DFT results

[DFT (r2SCAN)] IrO2 in P42/mnm, -1% uniaxial strain along [001]: average transverse strain = 0.350 %
[PW91] barium zirconium tin oxide Ba₂ZrSnO₆ in No. 123: calculated energy band gap = 1.59 eV; vs measured: BaZr0.5Sn0.5O3 (alloy, Pm-3m): band gap = 4.2 eV (UV-vis diffuse reflectance at room temperature)
[DFT (PBEsol)] SrAu₅ intermetallic in No. 191: electronic density of states at the Fermi level N(E_F) = 0.344 states/eV per atom
[PBE+D2] Na2HCl in R-3m, +2% biaxial strain in the (0001) plane: V/N = 18.1 A^3/atom
[DFT (PBEsol)] vanadium titanium carbide VTiC₂ in No. 123: V/N = 9.3 A^3/atom
[DFT (PBEsol)] Na₆SbBi in No. 187: E_f = -0.40 eV/atom
[DFT (PBE)] TiHfCN in No. 123, +1% biaxial strain in the (001) plane: unit cell dimension a = 3.214 Å, unit-cell edge length c = 4.393 Å, D_calc = 9.235 g/cm^3, mean NN distance = 2.196 Å, smallest first-neighbour distance of hafnium = 2.196 Å, longest Hf bond length in the first coordination shell = 2.273 Å
[PET-MAD-S 1.6 (machine-learned potential)] indium gallium aluminum antimonide In₂GaAl₂Sb₅ in No. 160: elastic-constant Debye temperature T_D = 226.1 K
[DFT (PBE)] iron aluminum silicide Fe₄Al₁₃Si₄ in No. 216: magnetic moment = 0.00 Bohr magnetons per atom
[DFT (PBEsol)] Ta₃CN₂ in No. 38, +1.6% uniaxial strain along [100] (remark: doubtful: the average over energy may be far from the value at the Fermi level itself, and can even change the other way): N(E) within ~0.2 eV of E_F = 0.224 states/eV per atom
[MACE-MPA-0 (machine-learned potential)] strontium zirconium hafnium oxide Sr₃ZrHf₂O₉ in No. 123: V/N = 14.4 A^3/atom
[DFT (PBEsol)] Ge₅SiP₆, 2D sheet, +2.4% biaxial strain in its plane: calculated direct band gap = 1.620 eV
[PET-OMat-S (machine-learned potential)] Fe₂CoNi intermetallic in No. 166: elastic stiffness coefficient c44 = 45.36 GPa, Voigt-Reuss-Hill Poisson ratio ν_VRH = 0.369, longitudinal sound speed in the polycrystalline material = 5.215 km s⁻¹, isotropic aggregate V_S = 2.377 km s⁻¹, elastic-constant Debye temperature T_D = 356.1 K
[MACE-MPA-0+D3(BJ) (machine-learned potential)] sodium manganese oxide NaMnO₂ in No. 2, -3% biaxial strain in the (001) plane: ΔE vs. the undeformed cell = 21.14 meV per atom, mean in-plane stress σ_∥ (positive = tensile) = -10.80 GPa
[DFT (PBEsol)] titanium vanadium cobalt silicide TiV₃Co₄Si₄ in No. 6, +0.8% uniaxial strain along [100]: N(E) within ~0.4 eV of E_F = 0.750 states/eV per atom, ΔE vs. the undeformed cell = 0.563 meV per atom, σ_uniaxial (tensile > 0) = 2.011 GPa
[DFT (PBEsol)] cubic BaTiO₃: average high-frequency dielectric constant = 6.753, orientationally averaged refractive index in the long-wavelength limit = 2.599, optical birefringence (extraordinary minus ordinary) = 0.000; vs measured: refractive index = 2.4 (cubic perovskite, single crystal, paraelectric phase); BaTiO3 (P4mm): size of the birefringence = 0.097 (single crystal, at 450 nm); BaTiO3 (tetragonal perovskite, P4mm): electronic permittivity = 5.3 (single crystal, ellipsometry)
[DFT (r2SCAN)] samarium telluride SmTe in No. 194, started as NiAs type: N(E) within ~0.2 eV of E_F = 2.348 states/eV per atom, average electron speed at the Fermi level = 0.507 10⁵ m/s, spin polarisation in the vicinity of the Fermi level = 98.46 %, maximum spin magnetic moment on a single atom = 5.476 Bohr magnetons
[DFT (PBE)] LiF₂H in No. 166: static dielectric constant = 8.5
[HSE06@PBE] α-GeS: calculated energy band gap = 1.69 eV; vs measured: band gap = 1.59 eV (single crystal, room-temperature absorption)
[Stillinger-Weber (force field)] CdHgSTe in No. 160 (remark: without LO-TO splitting): ω_max(Γ) = 328 1/cm
[LDA (VWN)] chromium vanadium sulfide CrVS₄ in No. 187, -1.5% biaxial strain in the (0001) plane: magnetic moment = 0.00 Bohr magnetons per atom
[DFT (PBEsol)] anatase TiO₂, +3% biaxial strain in the (001) plane, other dimensions held (remark: without LO-TO splitting): ω_max(Γ) = 543 1/cm; vs measured: unstrained TiO2 (anatase, I41/amd): highest zone-centre phonon = 639 cm⁻¹ (powder, Raman)
[DFT (PBEsol)] indium tantalum vanadium oxide In₂TaVO₈ in No. 38, -2.4% uniaxial strain along [010]: ΔE vs. the undeformed cell = 3.375 meV per atom, σ_uniaxial (tensile > 0) = -3.094 GPa
[PET-OMAD-S (machine-learned potential)] Sc₃B₂N₅ in No. 139 (remark: without LO-TO splitting): ω_max(Γ) = 910 1/cm
[WC] VWTe4, sheet, on the lattice of TaWTe4: work function = 5.00 eV
[DFT (LDA)] In₂Ag₃Bi₂ intermetallic in No. 12: V/N = 22.7 A^3/atom
[DFT (PBE)] YAlN2 in I41/amd: softest optical mode frequency at q = 0 (negative if unstable) = -294.9 1/cm
[DFT (PBE)] Ga₅PAs₂Sb₂ in No. 160: V/N = 26.0 A^3/atom
[BLYP] Ag6InSn in P4/mmm: V/N = 21.1 A^3/atom
[r²SCAN+D3(BJ)] W2MoS6 in P3m1: V/N = 17.9 A^3/atom
[DFT (PBE)] B2 TiFe: unit cell dimension a = 2.950 Å, D_calc = 6.710 g/cm^3, mean NN distance = 2.555 Å; vs measured: a = 2.97 Å (ordered bcc), density = 6.5 g/cm³ (CsCl type)
[DFT (PBEsol)] lead sulfide PbS, 2D sheet: ionization potential (IP) = 4.42 eV